Computed values

DFT (PBEsol) gives the (1 1 0) surface plane of IrTe₂ (C2/m, no. 12) (9.3 Å thin film) a work function of 4.97 eV. Experiment gives IrTe2 (P-3m1) a work function of 5.3 eV (single crystal, (001) face, 298 K, photoemission secondary-electron edge).
MS2 gives the (1 1 1) surface plane of L12 Cu₃Au (Pm3̄m, no. 221) (4.3 Å thin film) a work function of 5.07 eV.
DFT (r2SCAN) gives the (0001) surface plane of Co₉MoTa₂ (R3̄m, no. 166) (12.3 Å thin film) a work function of 5.04 eV.
DFT (LDA) gives the (112̄0) surface plane of delta-WN (P6̄m2, no. 187) (4.3 Å thin film) a work function of 4.42 eV. Measurements on WN (phase not stated) find a work function of 5 eV.
DFT (PBE) gives the (0 1 0) surface plane of WCoP (Pnma, no. 62) (5.6 Å thin film) a work function of 4.86 eV.
r2SCAN+rVV10 predicts that the (0 1 0) surface plane of C54 TiGe₂ (Fddd, no. 70) (10.7 Å thin film) has a work function of 4.73 eV.
DFT (PBE) predicts that the (001) surface of B33 ZrNi (Cmcm) (10.1 Å film) has a work function of 3.87 eV.
r2SCAN+rVV10+SOC predicts that the (1 0 0) surface plane of PtHfGe₂ (Pmn2₁, no. 31) (5.7 Å thin film) has a work function of 4.50 eV.